DFT results

* CoPd [P-6m2]: DFT (PBE) volumetric mass density 10.27 g/cm3, mean distance to the closest neighbouring atom 2.639 Å, unit cell dimension a 2.689 Å, unit-cell edge length c 4.268 Å, average Pd-site bond length (12 nearest neighbors) 2.664 Å
* MoW₃O₁₂ [Pmmm], [100] axis strained uniaxially by -0.5%: DFT (PBE) theoretical Eg (direct) 0.377 eV
* SnGeSe₂, ultrathin sheet: DFT (PBEsol) (remark: doubtful) ionization energy 4.22 eV
* Sn₂ScKO₆ [Amm2], at 8 GPa: r2SCAN meta-GGA maximum first-shell bond length around scandium 2.226 Å, ΔV/V0 -4.933 %
* tetragonal LaOCl: AM05 atomic volume 19.1 Å³/atom; vs expt.: volume 19.46 Å³/atom (diffraction)
* CdSiO₃ [Imm2]: DFT (PBEsol) atomic volume 9.8 Å³/atom; vs expt.: CdSiO3 (P21/c): volume 12.62 Å³/atom (293 K, diffraction)
* MoO₂, ultrathin sheet, under an in-plane biaxial strain of +4%: RPBE ionization energy 6.32 eV
* NiCo₃C₂ [Pm], (001) biaxial strain, ε = -1.2%: DFT (PBEsol) atomic volume 8.8 Å³/atom
* Ru₄NbMoTi₂ [Pmmm]: AM05 near-Fermi-level density of states (DOS, window half-width ≈ 0.2 eV) 0.844 states/eV per atom
* Al₄TeSeS₂ [P3m1], +1.5% (0001) biaxial strain, out-of-plane dimension fixed: DFT (PBE) (remark: doubtful: it includes the strain energy of another functional's geometry) total energy per atom referenced to zero strain -5.274 meV per atom
* Tl4Cl3Br [Pmmm]: DFT (PBE) atomic volume 30.9 Å³/atom
* rutile HfO₂: DFT (PBEsol) (remark: without LO-TO splitting) highest optical phonon frequency at Γ 799 1/cm; vs expt.: HfO2 (P21/c): highest zone-centre phonon 773 cm⁻¹ (Raman scattering)
* Hg₄CdS₅ [I4̄m2]: MACE-MPA-0+D3(BJ) (machine-learned potential) (remark: without LO-TO splitting) highest optical phonon frequency at Γ 264 1/cm
* BiCo₂LaO₆ [R32], same cell size and shape as LaTi₂BiO₆: DFT (PBEsol) total magnetic moment per atom 0.31 Bohr magnetons per atom
* ScAlO3 [R3c], -2.4% uniaxial strain along [0001]: DFT (PBEsol) total energy per atom referenced to zero strain 4.063 meV per atom, uniaxial normal stress (compression negative) -5.162 GPa
* MnFePdNi5 [Amm2]: MACE-MPA-0 (machine-learned potential) (remark: without LO-TO splitting) highest optical phonon frequency at Γ 267 1/cm
* KMnAs [P4/nmm]: PET-OMat-S (machine-learned potential) bulk modulus 7 GPa
* GeSiCSn [R3m]: rev-vdW-DF2 atomic volume 18.4 Å³/atom
* CuLiO₄ [Amm2]: DFT (PBE) ΔEf -0.20 eV per atom
* Nb₄S₅Se₃ [P3m1], +3% (0001) biaxial strain, out-of-plane dimension fixed: rev-vdW-DF2 (remark: doubtful) near-Fermi-level density of states (DOS, window half-width ≈ 0.4 eV) 0.722 states/eV per atom
* TaMnIrAl [F-43m]: DFT-LDA theoretical E_gap 0.00 eV
* Mo₂SeTe₃, ultrathin sheet: HSE06 hybrid DFT (remark: doubtful) ionization energy 5.47 eV
* In₃Se₂S, ultrathin sheet, under an in-plane biaxial strain of +1.5%: DFT (PBEsol) (remark: doubtful) ionization energy 6.10 eV
* rocksalt ScS [Fm3̄m], (111) biaxial strain, ε = +4.5%: DFT (PBEsol) near-Fermi-level density of states (DOS, window half-width ≈ 0.2 eV) 0.505 states/eV per atom, Fermi velocity averaged over the Fermi surface 7.240 10⁵ m/s, total energy per atom referenced to zero strain 30.44 meV per atom, average in-plane stress (σxx + σyy)/2 (tensile > 0) 6.482 GPa
* Pb3TiZr2O9 [Cmmm], at 3 GPa: PET-OMAD-S (machine-learned potential) atomic volume 13.3 Å³/atom
* Ga₃InN₄ [Cm], (100) biaxial strain, ε = +3%: GFN1-xTB (tight binding) atomic volume 14.5 Å³/atom
* TiSTe [P3̄m1], same cell size and shape as MoSTe: PBE+D3(BJ) near-Fermi-level density of states (DOS, window half-width ≈ 0.2 eV) 1.026 states/eV per atom, maximum atom-resolved spin moment 0.001 μB
* MnCuO₂ [P1̄], +3% axial strain along [001] at fixed cross-section: DFT (PBE) maximum atom-resolved spin moment 3.565 μB, total energy per atom referenced to zero strain 9.551 meV per atom, uniaxial normal stress (compression negative) 8.966 GPa; vs expt.: unstrained MnCuO2 (triclinic low-temperature crednerite (C-1 setting), P-1): ordered moment 3.03 μB (for Mn, 4 K, neutron powder diffraction)
* TiZrPb₂O₆ [Fm3̄m]: HSE06 hybrid DFT theoretical E_gap 3.78 eV
* hexagonal WO3 [P6/mmm]: DFT (PBE) theoretical Eg (direct) 1.388 eV; vs expt.: WO3 (P21/c): smallest direct gap 3.5 eV (direct optical gap, photoelectrochemical)
* 2H-SnS2 [P-3m1], -2.4% biaxial strain in the (0001) plane, other dimensions held: HSE06@PBE theoretical E_gap 2.11 eV; vs expt.: SnS2 (P-3m1): band gap 2.1 eV (n-type)
* C3GeSi6 [R3m]: PET-MAD-S 1.6 (machine-learned potential) (remark: without LO-TO splitting) highest optical phonon frequency at Γ 804 1/cm